First-principles data

Ni3Co3Fe2 in P4mm by DFT (PBE) -> net magnetic moment μ 1.47 μB per atom
CoAl in Cm, +2% biaxial strain in the (010) plane by DFT (PBEsol) -> net magnetic moment μ 0.18 μB per atom
MnPtTe2 in Pmma, +2% uniaxial strain along [100] by DFT (PBEsol) -> net magnetic moment μ 0.83 μB per atom
AlVO3 in Pm-3m by vdW-DF -> net magnetic moment μ 0.40 μB per atom
VCa2OF6 in Cc by PBE+U -> net magnetic moment μ 0.10 μB per atom
SnRuBa2O6 in P4/mmm by DFT (PBE) (remark: not the ground state) -> net magnetic moment μ 0.20 μB per atom
Heusler Ni2MnGe in Fm-3m, ε_[001] = +3%, uniaxial by DFT (PBEsol) -> net magnetic moment μ 0.96 μB per atom
MnNaAs in P4/nmm, +1.2% (110) biaxial strain by DFT-LDA -> net magnetic moment μ 0.00 μB per atom
FeO in Fm-3m, ε = +4.5% along [111], all other strain components zero by DFT-LDA -> net magnetic moment μ 1.99 μB per atom
CuNiO4, sheet, +1% biaxial strain in its plane by DFT (PBEsol) -> net magnetic moment μ 0.13 μB per atom
V2FeSr4O10 in I4/mmm by r2SCAN meta-GGA -> net magnetic moment μ 0.34 μB per atom
Tl2FeCa2O6 in Cmce by r2SCAN meta-GGA -> net magnetic moment μ 0.00 μB per atom
PtNi3 in Cmmm, +3% shear strain between [010] and [100] by DFT (PBE) -> net magnetic moment μ 0.57 μB per atom; vs experiment: unstrained Ni0.75Pt0.25 (alloy): saturation moment per atom 0.44 μB
FeVN2 in P-4m2 by DFT (PBE) -> net magnetic moment μ 0.14 μB per atom
CoBe3CsF9 in P-6c2 by r2SCAN meta-GGA -> net magnetic moment μ 0.21 μB per atom
L10 FePt, -3% (110) biaxial strain by DFT (PBEsol) (remark: not the ground state) -> net magnetic moment μ 0.00 μB per atom; vs experiment: unstrained FePt (P4/mmm): net moment 1.7 μB/atom